Computed values

1. CuAgSe2 (P4_2/ncm, No. 138), (112) facet: r2SCAN (remark: perhaps lowered by a distortion) surface energy 0.22 J/m²
2. GaYSe3 (Cmc2_1, No. 36): rev-vdW-DF2 volume 27.5 Å³ per atom
3. YInO3 (Pnma): r2SCAN+rVV10 formation energy -2.88 eV per atom
4. Rb3Se2H (P2_1/c, No. 14), (011) facet: r2SCAN+rVV10 surface energy 0.20 J/m²
5. B1 potassium fluoride: HSE06 calculated band gap 8.40 eV; vs experimental value: band gap 11.0 eV (NaCl structure, approximate value)
6. CuGa2AsSe2 (I-4m2): DD-r2SCANH with spin-orbit coupling calculated band gap 0.72 eV
7. ZnAl2Se4 (I-4): HSE06 calculated band gap 3.36 eV; vs experimental value: band gap 3.52 eV (13 K, optical energy gap)
8. Ag5Na (P6/mmm, No. 191), (20-21) facet: r2SCAN work function 3.74 eV
9. Hf3InN2 (P6_3/mmc, No. 194): LDA calculated band gap 0.00 eV
10. Al3Cu2Sr (P6/mmm, No. 191): r2SCAN+rVV10 shear modulus 63 GPa, Young's modulus 152 GPa
11. Zr18H (R-3m, No. 166): r2SCAN density 6.43 g/cm³, cohesive energy 5.53 eV/atom, states at Fermi level 0.907 per eV per atom
12. MnCaC (P4/nmm, No. 129): r2SCAN density 3.62 g/cm³, energy above competing phases 54 meV/atom, cohesive energy 4.41 eV/atom, states at Fermi level 0.24 per eV per atom
13. UYTe6 (Amm2, No. 38): r2SCAN+rVV10 density 7.47 g/cm³, energy above competing phases -4 meV/atom, cohesive energy 4.12 eV/atom, states at Fermi level 0.36 per eV per atom
14. Ta16PbSr7O48 (Cm, No. 8): r2SCANh volume 13.1 Å³ per atom
15. barium manganese arsenide (I4/mmm, No. 139), (001) facet: r2SCAN ionization energy 1.44 eV
16. TlSc31O64 (Cm, No. 8): r2SCAN volume 10.6 Å³ per atom
17. Rh16W7O48S (Fmmm, No. 69): r2SCAN density 8.10 g/cm³, energy above competing phases 54 meV/atom, cohesive energy 5.32 eV/atom
18. Al2Ca3As4 (C2/c, No. 15): PBEsol calculated least direct gap 0.98 eV, calculated band gap with spin-orbit coupling 0.94 eV
19. Bi4Te3Se3 (R3m, No. 160): r2SCAN+D4 bulk modulus 29 GPa
20. monoclinic lanthanum oxyorthosilicate: r2SCAN+rVV10 magnetic moment 0.00 μB per atom
21. WPd7Se16 (R-3, No. 148): r2SCAN+rVV10 magnetic moment 0.00 μB per atom
22. B1 rubidium fluoride: r2SCAN shear modulus 14.1 GPa, Young's modulus 36.7 GPa; vs experimental value: shear modulus 12.7 GPa (single crystal, Voigt-Reuss-Hill average of single-crystal constants), Young's modulus 33.35 GPa (NaCl structure, polycrystal, 298 K, Voigt-Reuss-Hill average of single-crystal constants, from single-crystal elastic constants)
23. NiCeSi2 (Cmcm, No. 63): r2SCAN+rVV10 volume 16.9 Å³ per atom
24. WTaKO6 (Ima2, No. 46): r2SCAN+rVV10 density 5.94 g/cm³, energy above competing phases 8 meV/atom, cohesive energy 6.54 eV/atom